{"compound": "LaSi2NbO8", "space_group": "I-4m2", "method": "DFT (PBEsol)", "remark": "doubtful", "hole effective mass mh* harmonically averaged over directions [m₀]": 1.256}
{"compound": "ordered Ge0.8Si0.2", "space_group": "Imma", "system": "-2% biaxial strain in the (010) plane", "method": "DFT (PBE)", "remark": "doubtful: the gap is so narrow that the bands may be crossed or inverted", "calculated Eg [eV]": 0.07, "lab value": "unstrained Ge0.8Si0.2 (alloy, Fd-3m): band gap 0.86 eV (single crystal)"}
{"compound": "wurtzite indium(III) nitride", "space_group": "P6_3mc", "method": "DFT (LDA)", "Hill shear modulus [GPa]": 56.37, "Young's modulus E in the Hill approximation [GPa]": 149.7, "elastic stiffness c11 [GPa]": 226.8, "elastic stiffness c12 [GPa]": 114.3, "elastic stiffness c13 [GPa]": 94.56, "elastic stiffness c33 [GPa]": 239.3, "lab value": "C12 104 GPa (wurtzite, 300 K); InN (P63mc): C11 225 GPa (film, grazing-incidence inelastic x-ray scattering), C13 108 GPa (film, grazing-incidence inelastic x-ray scattering), C33 265 GPa (film, grazing-incidence inelastic x-ray scattering)"}
{"compound": "ordered InP0.25As0.75", "space_group": "Pmm2", "system": "+1.2% biaxial strain in the (001) plane", "method": "vdW-DF-cx", "calculated Eg [eV]": 0.00}
{"compound": "CaLaRu2O6", "space_group": "Fm-3m", "method": "SevenNet-l3i5 (machine-learned potential)", "volume [Å³ per atom]": 12.4}
{"compound": "SbNbTe4", "space_group": "Imma", "method": "PET-OMAD-S (machine-learned potential)", "softest optical mode frequency at q = 0 (negative if unstable) [1/cm]": 12.17}
{"compound": "BaTi2HfO6", "space_group": "P4/mmm", "method": "DFT (PBEsol)", "DOS near EF (about ±0.2 eV) [states/eV per atom]": 0.454}
{"compound": "L10 FeNi", "system": "-2% uniaxial strain along [110]", "method": "DFT (PBEsol)", "unit cell dimension a [angstrom]": 2.456, "unit-cell edge length c [angstrom]": 3.553, "density [g/cc]": 8.881, "average nearest-neighbor distance ⟨dNN⟩ [angstrom]": 2.456, "shortest Fe–X distance (X in the first shell) [angstrom]": 2.456, "d_max from Fe to its first coordination shell [angstrom]": 2.503, "lab value": "unstrained FeNi (tetrataenite, P4/mmm): a = 2.533, c = 3.582 Å (X-ray diffraction), density 8.275 g/cm³ (calculated from cell)"}
{"compound": "FeCo3", "space_group": "Pm-3m", "method": "DFT (PBE)", "bulk modulus [GPa]": 203}
{"compound": "ordered Cu3Al0.5Ga0.5", "space_group": "Pmm2", "method": "DFT (PBEsol)", "DOS near EF (about ±0.2 eV) [states/eV per atom]": 0.312}
{"compound": "PZO", "space_group": "Amm2", "system": "+1.6% biaxial strain in the (001) plane", "method": "DFT (PBEsol)", "volume [Å³ per atom]": 14.7, "lab value": "unstrained PbZrO3 (Amm2): volume 14.36 Å³/atom (diffraction)"}
{"compound": "Sn3S2Te3Se", "system": "sheet", "method": "PW91", "remark": "doubtful", "ionization potential [eV]": 5.52}
{"compound": "rocksalt tin monoselenide", "system": "+1.5% uniaxial strain along [001]", "method": "DFT (PBE)", "E(ε) − E(0) [meV atom⁻¹]": 2.203, "σ (uniaxial, tension positive) [GPa]": 1.645}
{"compound": "Cs2FeCdC6N6", "space_group": "Fm-3m", "method": "TPSS", "remark": "doubtful: it includes the strain energy of another functional's geometry", "formation energy [eV/atom]": -0.20}
{"compound": "tetragonal BaTiO3", "space_group": "P4mm", "system": "at 7.5 GPa", "method": "DFT (PBE)", "remark": "without LO-TO splitting", "top zone-centre optical mode [1/cm]": 514, "lab value": "BaTiO3 (P4mm) at ambient pressure: highest zone-centre phonon 515 cm⁻¹ (single crystal, Raman)"}
{"compound": "Ge5Si2C3", "space_group": "R3m", "method": "DFT (PBE)", "volume [Å³ per atom]": 15.5}
{"compound": "AgHfS2", "space_group": "R3m", "method": "DFT (PBEsol)", "volume [Å³ per atom]": 18.5}
{"compound": "AgSe2NbO7", "space_group": "Cmcm", "method": "vdW-DF-cx", "volume [Å³ per atom]": 13.7, "lab value": "volume 14.10 Å³/atom (293 K, diffraction)"}
{"compound": "Th3Cd5", "space_group": "Cmcm", "system": "on the lattice of Th3Tl5", "method": "DFT (r2SCAN)", "DOS near EF (about ±0.4 eV) [states/eV per atom]": 0.982}
{"compound": "C15 ZrCo2", "space_group": "Fd-3m", "method": "DFT (PBE)", "volume [Å³ per atom]": 13.6, "lab value": "volume 13.89 Å³/atom (diffraction)"}
{"compound": "ordered Sc0.25In0.75N", "space_group": "P3m1", "system": "+1.6% biaxial strain in the (0001) plane", "method": "hybrid DFT (HSE06)", "calculated Eg [eV]": 1.56}
{"compound": "Cd5ZnSSe5", "space_group": "Cm", "system": "+2.4% uniaxial strain along [010]", "method": "LAK", "electron band mass [m₀]": 0.13}
{"compound": "MnFe", "space_group": "P4/mmm", "method": "DFT (PBEsol)", "remark": "doubtful", "unit cell dimension a [angstrom]": 2.423, "unit-cell edge length c [angstrom]": 3.434, "density [g/cc]": 9.127, "average nearest-neighbor distance ⟨dNN⟩ [angstrom]": 2.423, "shortest Fe–X distance (X in the first shell) [angstrom]": 2.423, "d_max from Fe to its first coordination shell [angstrom]": 2.425}
{"compound": "Ni3Sn2Bi2", "space_group": "Cm", "system": "at 3 GPa", "method": "DFT (PBEsol)", "DOS near EF (about ±0.2 eV) [states/eV per atom]": 0.425}
{"compound": "MgCoF5", "space_group": "C2/c", "method": "PBE+U", "highest spin magnetic moment among all atomic sites [Bohr magnetons]": 3.270}
{"compound": "Ti2ZnSn", "space_group": "Pmmm", "system": "at 4.5 GPa", "method": "DFT (PBEsol)", "DOS near EF (about ±0.2 eV) [states/eV per atom]": 0.733, "mean Fermi speed [10⁵ m/s]": 3.313}
{"compound": "YIn3Ga2N6", "space_group": "P3m1", "method": "DFT (r2SCAN)", "formation energy [eV/atom]": -0.26}
{"compound": "ordered ZnSe0.5Te0.5", "space_group": "R3m", "system": "-2% biaxial strain in the (0001) plane", "method": "Stillinger-Weber (force field)", "E(ε) − E(0) [meV atom⁻¹]": 11.19, "half-trace of the in-plane stress tensor (compression negative) [GPa]": -3.693}
{"compound": "ScNi5", "space_group": "P6/mmm", "system": "-1.6% uniaxial strain along [0001]", "method": "PET-OMat-S (machine-learned potential)", "E(ε) − E(0) [meV atom⁻¹]": 2.848, "σ (uniaxial, tension positive) [GPa]": -4.434}
{"compound": "Cr3Fe3Sn2", "space_group": "Amm2", "method": "DFT (PBEsol)", "magnetic moment per atom [μ_B/atom]": 0.87}
{"compound": "Sr2HfNbO6", "space_group": "P4/mmm", "method": "SCAN", "remark": "doubtful: it includes the strain energy of another functional's geometry", "formation energy [eV/atom]": -3.43}
{"compound": "VTi2NiSi4", "space_group": "Pm", "method": "DFT (PBE)", "volume [Å³ per atom]": 13.9}